DFT results

When AlCu (space group Pmmn) is calculated with r2SCAN, the ΔHf is -0.2 eV per atom. Experiment gives AlCu (C2/m) a formation enthalpy of -9.8 kcal/mol (298 K).

We ran HSE06 on N2SiZn (space group P3m1) (+2% biaxial strain in the (10-10) plane) and found that its calculated Eg^dir is 1.811 eV.

We ran r2SCAN+rVV10 on delta-AlHO2 (space group Pmn21) (+3% biaxial strain in the (001) plane, other dimensions held) and found that its E(ε) − E(0) is 16.43 meV/atom and its average in-plane stress (tensile positive) is 12.34 GPa.

We ran PBEsol on antifluorite Na2S and found that its length of lattice vector a is 6.506 Å, its density is 1.882 g/cm3, its average distance from each atom to its closest neighbor is 2.817 Å and its average distance d_avg from Na to the 4 nearest atoms is 2.817 Å. Experimentally, it has a = 6.526 Å (antifluorite) and a density of 1.856 g/cm³ (C1).

When cubic InP (space group F-43m) (-1% uniaxial strain along [111]) is calculated with PET-MAD-S 1.6 (machine-learned potential), the average volume per atom is 26 Å3/atom. In the lab, unstrained InP (F-43m) shows a volume of 25.03 Å³/atom (diffraction).

When MoSi2-type CuHf2 (space group I4/mmm) is calculated with PBE, the average volume per atom is 19 Å3/atom. As measured, CuHf2 (I4/mmm) has a volume of 18.64 Å³/atom (diffraction).

When gamma-BrCu (at 1.5 GPa) is calculated with PBEsol, the length of lattice vector a is 5.542 Å, the density is 5.598 g/cm3, the average distance from each atom to its closest neighbor is 2.400 Å, the shortest center-to-vertex distance in the Cu coordination polyhedron is 2.400 Å, the longest Cu–neighbour distance in the first coordination sphere is 2.400 Å and the relative volume variation is -2.495 %. As measured, BrCu (F-43m) at ambient pressure has a density of 5 g/cm³. As measured, BrCu (γ, F-43m) at ambient pressure has a = 5.69 Å (298 K).

When FLi (space group Fm-3m) (at 1.5 GPa) is calculated with PET-MAD-S 1.6 (machine-learned potential), the average volume per atom is 8 Å3/atom. Experiment gives FLi (Fm-3m) at ambient pressure a volume of 8.17 Å³/atom (diffraction).